Computed values

| formula | space group | case | method | remark | result | lab value |
|---|---|---|---|---|---|---|
| KAuS | Cmcm | (011) surface | r2SCAN+rVV10 | - | surface formation energy 0.42 J m-2 | - |
| B2SeS | R-3m | - | HSE06 hybrid DFT | - | calculated direct gap Eg^dir 3.66 eV | - |
| Li3YBr6 (lithium yttrium bromide) | C2/m | - | r2SCAN+rVV10 | - | formation energy -1.89 eV per atom | - |
| ZnTe–CdTe alloy (1% CdTe) doped with As to 10^17.5 cm⁻³ and grown at 950 °C at anion share 0.5 | - | - | r2SCAN | in holes, at the solubility limit | common logarithm of the doping limit per cubic centimetre 20.16 | - |
| LaOI (lanthanum oxyiodide) | P4/nmm | (001) face | HSE06, with the vacuum from r2SCAN+rVV10 | - | ionisation energy (IE) of the most stable crystal face calculated with HSE06 6.94 eV; EA (HSE06) 2.53 eV | - |
| LiPaO3 | I41/amd | - | r2SCAN+rVV10 | - | B0 159 GPa; shear modulus G 70 GPa; Young's modulus (Y) 183 GPa | - |
| Si: silicon with 1 As added and 3 Si removed, in charge state −1, structure 17593b | - | - | PBEsol | - | ΔE vs. initial structure -0.32 eV | - |
| Rb2C2O4 (rubidium oxalate) | Pbam | - | r2SCAN meta-GGA | - | V/N 16.1 Å³/atom | volume 16.09 Å³/atom (diffraction) |